{"compound": "Rb4CuFeF8", "space_group": "I4/mcm", "method": "PBE+U", "formation energy per atom [eV per atom]": -2.69}
{"compound": "SrZrPd2Bi2", "space_group": "R3m", "system": "uniaxial [1-100] strain of +0.5%", "method": "GGA-PBEsol", "volume per atom [Å³ per atom]": 24.9}
{"compound": "Y6PbSn", "space_group": "P4/mmm", "method": "SevenNet-l3i5 (machine-learned potential)", "modulus of rigidity (Hill average) [GPa]": 12.80, "isotropic Young's modulus in the Voigt–Reuss–Hill (VRH) scheme [GPa]": 35.14, "single-crystal elastic constant C11 [GPa]": 49.88, "single-crystal elastic constant C12 [GPa]": 41.60, "single-crystal elastic constant C13 [GPa]": 44.54, "single-crystal elastic constant C33 [GPa]": 59.50}
{"compound": "Pb2MoO5", "space_group": "C2/m", "system": "+1% uniaxial strain along [010]", "method": "HSE06@PBE", "calculated smallest direct gap [eV]": 4.290}
{"compound": "ScAlN2", "space_group": "Cm", "method": "PET-OMat-S+D3(BJ) (machine-learned potential)", "formation energy per atom [eV per atom]": -1.68}
{"compound": "hexagonal GeO2", "method": "PBE+SOC", "calculated smallest direct gap [eV]": 3.464, "observed": "band gap = 6.6 eV (hexagonal, quartz type)"}
{"compound": "Zr3Co3GeSi2", "space_group": "P-6", "method": "LDA", "calculated E_g [eV]": 0.00}
{"compound": "ScOBiS2", "space_group": "P4/nmm", "method": "r2SCAN+D3(BJ)", "remark": "doubtful: the k-points may have missed a band edge, or a crossing of bands", "electron effective mass m* [mₑ]": 0.21}
{"compound": "CoSb2", "space_group": "Pa-3", "method": "PET-OMat-S (machine-learned potential)", "bulk modulus K [GPa]": 99}
{"compound": "GeTe", "system": "2D sheet, -3% in-plane biaxial strain", "method": "HSE06@PBE", "calculated E_g [eV]": 0.28}
{"compound": "Mg2GeO2S2", "space_group": "Cm", "system": "+2.4% equibiaxial strain in (001)", "method": "MACE-MPA-0 (machine-learned potential)", "strain energy per atom [meV/atom]": 6.477, "direction-averaged in-plane stress σ_ip (positive for tension) [GPa]": 2.625}
{"compound": "orthorhombic LiTiPO5", "method": "r2SCAN+D3(BJ)-ATM", "calculated E_g [eV]": 3.80}
{"compound": "B11 TiAg", "space_group": "P4/nmm", "method": "LDA", "lowest ω_opt(Γ) (< 0 if imaginary) [cm-1]": 103.4}
{"compound": "vacancy-ordered double perovskite Cs2SnBr6", "space_group": "Fm-3m", "method": "HSE06@PBE", "calculated E_g [eV]": 2.47}
{"compound": "ZrSi5N8", "space_group": "Pm", "method": "GFN1-xTB (tight binding)", "lowest ω_opt(Γ) (< 0 if imaginary) [cm-1]": 64.81}
{"compound": "Ru6PtNiSi4", "space_group": "Pm", "method": "GGA-PBE", "formation energy per atom [eV per atom]": -0.42}
{"compound": "CuAu-type InGaAs2", "system": "biaxially strained by +1.5% in the (001) plane, cell otherwise fixed", "method": "vdW-DF-C09", "remark": "without LO-TO splitting", "top zone-centre optical mode [cm-1]": 227}
{"compound": "GaAl4As5", "space_group": "Cm", "method": "mBJ", "remark": "doubtful", "electron effective mass m* [mₑ]": 0.37}
{"compound": "La2FeAlO6", "space_group": "P4/mmm", "method": "GGA-PBEsol", "volume per atom [Å³ per atom]": 10.9}
{"compound": "Ruddlesden–Popper Sr3V2O7", "space_group": "I4/mmm", "method": "LDA", "electronic density of states near the Fermi level (within about 0.4 eV) [states/eV per atom]": 0.301}
{"compound": "ZrRh3", "space_group": "Pm-3m", "system": "lattice parameters set to VRh3 values", "method": "GGA-PBEsol", "electronic density of states near the Fermi level (within about 0.2 eV) [states/eV per atom]": 0.716, "mean carrier speed at the Fermi energy [10⁵ m/s]": 5.223}
{"compound": "GeSi5C6", "space_group": "P3m1", "system": "at 6 GPa", "method": "HSE06@PBE", "calculated smallest direct gap [eV]": 4.168}
{"compound": "AlCu", "space_group": "R-3m", "system": "+0.8% equibiaxial strain in (10-10)", "method": "PET-MAD-S 1.6 (machine-learned potential)", "volume per atom [Å³ per atom]": 13.5, "observed": "unstrained AlCu (C2/m): volume = 14.03 Å³/atom (diffraction)"}
{"compound": "Hf2ZrSiO8", "space_group": "Cm", "method": "HSE06@PBE", "calculated smallest direct gap [eV]": 5.619}